Computed values

Compound; Symmetry; Case; Theory; Remark; Result; experiment
Nb2Si6Ta; P1, no. 1; -; MVS; -; DOS within ~0.4 eV of EF 0.276 states/eV per atom; -
AlPtZr; P-62m, no. 189; -3% uniaxial deformation along [1-100], cell otherwise fixed; r²SCAN; -; "elastic strain energy 12.29 meV/atom; uniaxial stress (tension positive) -7.545 GPa"; -
cubic O3PbTi; Pm-3m, no. 221; -; PBEsol; -; hole effective mass (harmonic mean over directions) 0.410 mₑ; -
Fe7RhSi4V4; P-43m, no. 215; -; LDA; -; "DOS within ~0.4 eV of EF 1.096 states/eV per atom; near-EF spin polarization 38.95 %; largest on-site spin moment 0.705 μ_B"; -
In2MnS6Zr2; C2/m, no. 12; -; PBEsol; -; atomic volume 22.5 A^3/atom; -
Ba3O9Sc4; R-3, no. 148; -; HSE06; doubtful: it includes the strain energy of another functional's geometry; ΔEf -3.41 eV/atom; -
Fe2Ga; P-3m1, no. 164; -; LDA; -; atomic volume 11.4 A^3/atom; -
Nb4Ti; Fmmm, no. 69; -; MACE-MPA-0 (machine-learned potential); -; minimum optical phonon frequency ω_min at the Γ point (imaginary modes negative) 30.43 cm^-1; -
IrO4Sr2; P4/mmm, no. 123; -2% biaxial strain parallel to (100); PBEsol; -; "largest on-site spin moment 1.289 μ_B; elastic strain energy 17.74 meV/atom; mean in-plane stress σ∥ (positive = tensile) -4.457 GPa"; IrO4Sr2 (I41/acd): ordered moment = 0.208 μB (for Ir, at 4 K, by neutron diffraction, on a single crystal)
Li5PTe; P4/mmm, no. 123; -; PBEsol; -; "minimum optical phonon frequency ω_min at the Γ point (imaginary modes negative) 79.28 cm^-1; average ε∞ 6.789; long-wavelength index of refraction (isotropic average) 2.606"; -
BaAl2Ti2O8; P-3; -; PBEsol; -; compression modulus 77 GPa; -
Mn3TaZr2; P4/mmm, no. 123; -; PBEsol; doubtful; near-EF spin polarization -27.43 %; -
AgAu3Cu3; I4mm, no. 107; -; EAM (force field); -; "elastic tensor component C44 61.10 GPa; isotropic Poisson ratio (VRH) 0.385; polycrystalline longitudinal sound velocity 3.569 km s⁻¹; isotropic aggregate VS 1.541 km s⁻¹; elastic-constant Debye temperature TD 210.6 K"; -
Be2Cd2SeTe3; P3m1, no. 156; -; SCAN+rVV10; -; atomic volume 26.7 A^3/atom; -
ZrTeClI; R3m; -; r2SCAN+rVV10+SOC; -; ΔEf -1.10 eV/atom; -
CdNb5; Cmmm, no. 65; -; PBEsol; without LO-TO splitting; highest Γ-point phonon frequency 230 cm^-1; -